First-principles data

Experimentally, (In0.25Ga0.75)2O3 (alloy) has a band gap of 4.55 eV (film). Within DFT (LDA), InGa<sub>3</sub>O<sub>6</sub> [R32] is found to have a calculated band gap of 1.71 eV. Within DFT-PBEsol, Pr<sub>2</sub>CN<sub>2</sub>O<sub>2</sub> [P-3m1] (+1.5% uniaxial strain along [11-20]) is found to have a density of states within about 0.2 eV of the Fermi level of 1.695 states/eV per atom, a spin polarisation near the Fermi level of 100 %, a largest spin moment on one atom of 1.875 μB, an energy relative to the unstrained cell of 0.668 meV/atom and a uniaxial stress, positive in tension of 1.777 GPa. Within DFT (LDA), defect chalcopyrite CdAl2Te4 [I-4] (+3% biaxial strain in the (001) plane) is found to have a mean electron effective mass of 0.20 m_e. scandium oxide [R-3] was studied in DFT-r2SCAN (remark: doubtful: it includes the strain energy of another functional's geometry), where its energy relative to the R-3c structure equals 60.81 meV/atom. Within GFN1-xTB (tight binding), MoRu9 [P-6m2] (-0.5% biaxial strain in the (0001) plane) is found to have an energy relative to the unstrained cell of 0.872 meV/atom and a mean in-plane stress, positive in tension of -2.173 GPa. WNbAl10 [P312] (-3% uniaxial strain along [0001], other dimensions held) was studied in PET-OMat-S (machine-learned potential), where its energy relative to the unstrained cell equals 11.49 meV/atom and its uniaxial stress, positive in tension equals -8.135 GPa. MgGeF<sub>4</sub> [Pmn2<sub>1</sub>] was studied in PET-MAD-S 1.6 (machine-learned potential) (remark: doubtful: it includes the strain energy of another functional's geometry), where its formation energy equals -2.83 eV/atom. Measurements on unstrained BiVO4 (I41/amd) find a volume of 14.63 Å³/atom (diffraction). tetragonal zircon BiVO4 [I41/amd] (-1.2% uniaxial strain along [110]) was studied in DFT (LDA), where its volume equals 14.0 Å³/atom.